* Co3ScC (space group Pm-3m, cubic): DFT-PBEsol computed electronic band gap 0.00 eV
* delafossite PdCoO2 (space group R-3m): DFT-r2SCAN (remark: doubtful: two programs disagree under PBEsol) unscreened plasma frequency along c 0.263 eV, ρλ figure of merit for c-axis transport 4728 10⁻¹⁶ Ω m²; vs experiment: plasma energy 0.285 eV (single crystal, along c, 295 K, polarized reflectance)